Computed values

CoAgAu$_5$ intermetallic in R3m, FM / PBEsol / lattice parameter along the a axis: 2.843 Å / c lattice constant: 48.43 Å / ρ: 16.92 g/cm³ / avg. NN distance r$_{NN}$: 2.756 Å
V6CrFe in Cmmm, at 5 GPa / r2SCAN / lattice parameter along the a axis: 5.805 Å / lattice parameter b: 8.210 Å / c lattice constant: 4.088 Å / ρ: 7.049 g/cm³ / avg. NN distance r$_{NN}$: 2.506 Å / average of the 8 shortest interatomic distances from the Fe site: 2.511 Å
Pt$_5$Ni$_4$Cu intermetallic in P4/mmm / PBEsol / lattice parameter along the a axis: 2.687 Å / c lattice constant: 17.88 Å / ρ: 16.38 g/cm³ / avg. NN distance r$_{NN}$: 2.603 Å
SnSc$_2$Se$_2$Te$_2$ in C2, ordered, space group Imm2 / r2SCAN / lattice parameter along the a axis: 8.283 Å / lattice parameter b: 11.58 Å / c lattice constant: 5.788 Å / ρ: 5.198 g/cm³ / avg. NN distance r$_{NN}$: 2.753 Å
Ca5Au4Mg in P4/mmm, -2.4% uniaxial strain along [001] / r2SCAN / lattice parameter along the a axis: 3.676 Å / c lattice constant: 18.34 Å / ρ: 6.784 g/cm³ / avg. NN distance r$_{NN}$: 3.137 Å / distance from gold to the closest atom in its first coordination shell: 3.081 Å / longest Au bond length in the first coordination shell: 3.163 Å
hafnium zirconium titanium telluride (HfZrTi$_2$Te$_8$) in P2/m / r2SCAN+D3(BJ) / lattice parameter along the a axis: 6.725 Å / lattice parameter b: 3.884 Å / c lattice constant: 26.40 Å / ρ: 6.676 g/cm³ / avg. NN distance r$_{NN}$: 2.802 Å / interaxial angle β in the conventional cell: 90.06 deg
Hf$_2$Ir$_2$Co$_2$InGa in P$\bar{4}$m2 / r2SCAN / lattice parameter along the a axis: 4.575 Å / c lattice constant: 5.925 Å / ρ: 13.98 g/cm³ / avg. NN distance r$_{NN}$: 2.695 Å / distance from iridium to the closest atom in its first coordination shell: 2.710 Å / longest Ir bond length in the first coordination shell: 3.237 Å
TeSe2 in P41212 / r2SCAN+D3(BJ) / lattice parameter along the a axis: 6.272 Å / c lattice constant: 9.287 Å / ρ: 5.192 g/cm³ / avg. NN distance r$_{NN}$: 2.582 Å / shortest interatomic distance involving Te: 2.582 Å
V$_2$SiN$_2$S$_2$ in P$\bar{6}$m2 / r2SCAN / lattice parameter along the a axis: 3.007 Å / c lattice constant: 10.31 Å / ρ: 4.565 g/cm³ / avg. NN distance r$_{NN}$: 2.073 Å
zirconium tantalum tin selenide (ZrTa$_2$SnSe$_8$) in P2/m, uniaxial strain ∥ [010]: -2% / r2SCAN+rVV10 / lattice parameter along the a axis: 8.931 Å / lattice parameter b: 3.586 Å / c lattice constant: 9.165 Å / ρ: 6.826 g/cm³ / avg. NN distance r$_{NN}$: 2.605 Å / distance from zirconium to the closest atom in its first coordination shell: 2.666 Å
Ta$_2$Mo$_2$CN$_3$ in P3m1, uniaxial strain ∥ [0001]: -1% / r2SCAN / lattice parameter along the a axis: 2.917 Å / c lattice constant: 11.42 Å / ρ: 11.99 g/cm³ / avg. NN distance r$_{NN}$: 2.191 Å / distance from carbon to the closest atom in its first coordination shell: 2.173 Å / longest C bond length in the first coordination shell: 2.229 Å
sodium calcium iridium hydride (NaCaIrH$_6$) in P4/nmm / HSE06 / lattice parameter along the a axis: 5.144 Å / c lattice constant: 7.241 Å / ρ: 4.530 g/cm³ / avg. NN distance r$_{NN}$: 1.865 Å / distance from calcium to the closest atom in its first coordination shell: 2.523 Å / longest Ca bond length in the first coordination shell: 2.572 Å
As4SeO7 in P-1 / r2SCAN+D3(BJ) / lattice parameter along the a axis: 6.814 Å / lattice parameter b: 7.322 Å / c lattice constant: 8.559 Å / ρ: 4.027 g/cm³ / avg. NN distance r$_{NN}$: 1.768 Å
Ti$_3$Re$_8$Al intermetallic in P3m1 / r2SCAN / lattice parameter along the a axis: 5.148 Å / c lattice constant: 8.375 Å / ρ: 14.34 g/cm³ / avg. NN distance r$_{NN}$: 2.661 Å / distance from aluminum to the closest atom in its first coordination shell: 2.990 Å / longest Al bond length in the first coordination shell: 3.147 Å
wolframite-type gallium tantalate, biaxially strained by +3% in the (001) plane / HSE06 / lattice parameter along the a axis: 4.734 Å / lattice parameter b: 5.739 Å / c lattice constant: 4.847 Å / ρ: 7.936 g/cm³ / avg. NN distance r$_{NN}$: 1.932 Å / distance from gallium to the closest atom in its first coordination shell: 1.944 Å [observed: GaTaO4 (P2/c): a = 4.594, b = 5.572, c = 4.968 Å (powder XRD, on the paper's own axes)]
barium niobium oxide (BaNb$_5$O$_8$) in P4/m, biaxially strained by +0.75% in the (001) plane / r2SCAN / lattice parameter along the a axis: 6.672 Å / c lattice constant: 4.110 Å / ρ: 6.623 g/cm³ / avg. NN distance r$_{NN}$: 2.135 Å / distance from oxygen to the closest atom in its first coordination shell: 2.058 Å / longest O bond length in the first coordination shell: 2.180 Å
Ti2AlN in P63/mmc, -0.8% uniaxial strain along [0001] / r2SCAN / lattice parameter along the a axis: 2.986 Å / c lattice constant: 13.50 Å / ρ: 4.353 g/cm³ / avg. NN distance r$_{NN}$: 2.261 Å / distance from titanium to the closest atom in its first coordination shell: 2.080 Å / longest Ti bond length in the first coordination shell: 2.080 Å [observed: unstrained Ti2AlN (H phase, P63/mmc): density 4.29 g/cm³ (from X-ray lattice parameters); unstrained Ti2AlN (P63/mmc): a = 2.989, c = 13.614 Å (powder)]
hafnium nitride (Hf$_4$N) in Cmce, pressure: 10 GPa / r2SCAN / lattice parameter along the a axis: 6.263 Å / lattice parameter b: 10.99 Å / c lattice constant: 5.024 Å / ρ: 13.98 g/cm³ / avg. NN distance r$_{NN}$: 2.188 Å / distance from nitrogen to the closest atom in its first coordination shell: 2.181 Å
In$_7$PAs$_4$Sb$_2$ in R3m / PBEsol / lattice parameter along the a axis: 4.369 Å / c lattice constant: 75.07 Å / ρ: 5.533 g/cm³ / avg. NN distance r$_{NN}$: 2.650 Å
calcium zinc silicide (CaZnSi) in P6$_3$/mmc, biaxially strained by -1.5% in the (0001) plane / r2SCAN / lattice parameter along the a axis: 4.134 Å / c lattice constant: 8.402 Å / ρ: 3.566 g/cm³ / avg. NN distance r$_{NN}$: 2.651 Å / distance from zinc to the closest atom in its first coordination shell: 2.387 Å / longest Zn bond length in the first coordination shell: 2.387 Å
La2Mn2Al2C in C2/m, spins ferromagnetic / PBEsol / lattice parameter along the a axis: 11.25 Å / lattice parameter b: 4.154 Å / c lattice constant: 7.469 Å / ρ: 5.706 g/cm³ / avg. NN distance r$_{NN}$: 2.268 Å / interaxial angle β in the conventional cell: 130.9 deg
Li4SrAs2 in R-3m / r2SCAN / lattice parameter along the a axis: 4.394 Å / c lattice constant: 24.05 Å / ρ: 3.286 g/cm³ / avg. NN distance r$_{NN}$: 2.674 Å
1T'-molybdenum ditelluride / r2SCAN+D3(BJ) / lattice parameter along the a axis: 6.321 Å / lattice parameter b: 3.494 Å / ρ: 7.556 g/cm³ / avg. NN distance r$_{NN}$: 2.733 Å / interaxial angle β in the conventional cell: 93.11 deg / distance from tellurium to the closest atom in its first coordination shell: 2.696 Å [observed: a = 6.327, b = 3.475 Å (1T' monoclinic, XRD, on the paper's own axes), density 7.67 g/cm³ (β, monoclinic)]
MgY$_2$ intermetallic in I4/mmm / r2SCAN / lattice parameter along the a axis: 3.759 Å / c lattice constant: 12.61 Å / ρ: 3.767 g/cm³ / avg. NN distance r$_{NN}$: 3.281 Å / distance from yttrium to the closest atom in its first coordination shell: 3.281 Å / longest Y bond length in the first coordination shell: 3.848 Å
cerium palladium arsenide (CePdAs$_2$) in P4/nmm / PBEsol / lattice parameter along the a axis: 3.975 Å / c lattice constant: 9.781 Å / ρ: 8.518 g/cm³ / avg. NN distance r$_{NN}$: 2.742 Å
Sc$_6$Bi$_2$SbTe$_3$ in C2/m, biaxially strained by -4.5% in the (001) plane / r2SCAN / lattice parameter along the a axis: 6.953 Å / lattice parameter b: 12.01 Å / c lattice constant: 7.530 Å / ρ: 6.618 g/cm³ / avg. NN distance r$_{NN}$: 2.894 Å / distance from bismuth to the closest atom in its first coordination shell: 2.924 Å
magnesium oxide in Pm$\bar{3}$m, pressure: 4 GPa / HSE06 / lattice parameter along the a axis: 2.598 Å / ρ: 3.815 g/cm³ / avg. NN distance r$_{NN}$: 2.250 Å / distance from magnesium to the closest atom in its first coordination shell: 2.250 Å / longest Mg bond length in the first coordination shell: 2.250 Å / volume strain ε$_V$: -2.364 % [observed: MgO (periclase, Fm-3m) at ambient pressure: density 3.58 g/cm³ (298 K)]
niobium titanium telluride (NbTi$_2$Te$_6$) in C2/m / rVV10 / lattice parameter along the a axis: 17.69 Å / lattice parameter b: 3.773 Å / c lattice constant: 8.221 Å / ρ: 6.142 g/cm³ / avg. NN distance r$_{NN}$: 2.804 Å / interaxial angle β in the conventional cell: 109.8 deg
URhGa5 in P4/mmm / r2SCAN / lattice parameter along the a axis: 4.286 Å / c lattice constant: 6.720 Å / ρ: 9.274 g/cm³ / avg. NN distance r$_{NN}$: 2.648 Å / distance from uranium to the closest atom in its first coordination shell: 2.940 Å / longest U bond length in the first coordination shell: 3.360 Å [observed: a = 4.299, c = 6.8 Å (HoGa5Co type)]
RuNi3Co2 in P3m1 / r2SCAN / lattice parameter along the a axis: 2.533 Å / c lattice constant: 12.25 Å / ρ: 9.633 g/cm³ / avg. NN distance r$_{NN}$: 2.480 Å
ZrNiAs in Cmcm, +1.6% biaxial strain in the (001) plane / r2SCAN+D3(BJ) / lattice parameter along the a axis: 3.672 Å / lattice parameter b: 14.24 Å / c lattice constant: 3.851 Å / ρ: 7.416 g/cm³ / avg. NN distance r$_{NN}$: 2.410 Å / distance from arsenic to the closest atom in its first coordination shell: 2.236 Å
Pd$_3$TaTeSe$_7$ in Pm, uniaxial strain ∥ [001]: +1.2% / r2SCAN+D3(BJ) / lattice parameter along the a axis: 5.553 Å / lattice parameter b: 3.633 Å / c lattice constant: 13.04 Å / ρ: 7.469 g/cm³ / avg. NN distance r$_{NN}$: 2.521 Å / distance from palladium to the closest atom in its first coordination shell: 2.486 Å